DFT results

## rhombohedral InGaO$_3$ (R3c, no. 161)
GGA-PBEsol results
volume per atom: 11.1 Å3/atom
lab value: InGaO3 (P63/mmc): volume = 11.42 Å³/atom (diffraction)

## monoclinic Ta$_5$NbN$_3$ (Cm, no. 8)
GGA-PBE results
volume per atom: 13.5 Å3/atom

## tetragonal Pb$_2$MoWO$_8$ (I$\bar{4}$, no. 82)
GGA-PBEsol results
volume per atom: 14.8 Å3/atom

## monoclinic HfGe$_2$Si$_3$N$_8$ (Cm, no. 8)
PET-MAD-S 1.6 (machine-learned potential) results
volume per atom: 9.7 Å3/atom

## rhombohedral CdGa$_4$As$_4$S (R3m, no. 160)
r2SCAN meta-GGA results
volume per atom: 23.2 Å3/atom

## monoclinic magnesium arsenide (C2/m, no. 12)
r2SCAN meta-GGA results
volume per atom: 21.1 Å3/atom
lab value: Mg3As2 (Pn-3m): volume = 22.70 Å³/atom (diffraction)

## L12 CuPt3 (Pm-3m)
MACE-MPA-0 (machine-learned potential) results
volume per atom: 14.7 Å3/atom

## monoclinic HfZr$_3$Si$_3$Ge (Pm, no. 6)
PET-OMAD-S (machine-learned potential) results
volume per atom: 17.4 Å3/atom

## hexagonal AgIn (P$\bar{6}$m2, no. 187)
DFT-LDA results
volume per atom: 19.3 Å3/atom

## orthorhombic In$_3$AlPSb$_3$ (Amm2, no. 38)
r2SCAN meta-GGA results
volume per atom: 31.2 Å3/atom

## monoclinic Sn$_3$SiO$_8$ (C2/m, no. 12)
rigid-ion Morse (force field) results
volume per atom: 11.0 Å3/atom

## rhombohedral HgZnSe$_2$ (R3m, no. 160)
MACE-MPA-0 (machine-learned potential) results
volume per atom: 27.2 Å3/atom

## cubic NiRu$_3$Si$_8$ (Pm$\bar{3}$m, no. 221)
PET-OMat-S (machine-learned potential) results
volume per atom: 14.8 Å3/atom

## orthorhombic Al$_2$PAs (Pmn2$_1$, no. 31)
PET-OMat-S (machine-learned potential) results
volume per atom: 22.1 Å3/atom

## monoclinic Ge$_3$Sn$_5$ (Cm, no. 8)
GFN1-xTB (tight binding) results
volume per atom: 30.3 Å3/atom

## monoclinic Hf$_2$TiS$_6$ (C2/m, no. 12)
MACE-MPA-0+D3(BJ) (machine-learned potential) results
volume per atom: 20.7 Å3/atom

## cubic CaMg$_3$F$_8$ (Pm$\bar{3}$m, no. 221)
DFT-LDA results
volume per atom: 10.5 Å3/atom

## tetragonal Hg$_4$ZnTe$_5$ (I$\bar{4}$m2, no. 119)
GGA-PBE results
volume per atom: 35.3 Å3/atom

## orthorhombic Au$_2$AgSn (Cmcm, no. 63)
GGA-PBEsol results
volume per atom: 18.6 Å3/atom

## cubic perovskite SZO
DFT-LDA results
volume per atom: 13.8 Å3/atom
lab value: SrZrO3 (Pnma): volume = 13.79 Å³/atom (diffraction)

## tetragonal HfZrTi$_2$O$_8$ (P$\bar{4}$m2, no. 115)
GGA-PBE results
volume per atom: 10.8 Å3/atom

## galena (lead(II) sulfide) (Fm$\bar{3}$m, no. 225)
rSCAN results
volume per atom: 26.4 Å3/atom
lab value: volume = 26.15 Å³/atom (diffraction)

## orthorhombic W$_2$Co$_2$BAs (Pmn2$_1$, no. 31)
MACE-MPA-0 (machine-learned potential) results
volume per atom: 11.7 Å3/atom

## orthorhombic RuCoNi$_2$PtAl$_5$ (Amm2, no. 38)
PET-OMat-S (machine-learned potential) results
volume per atom: 12.8 Å3/atom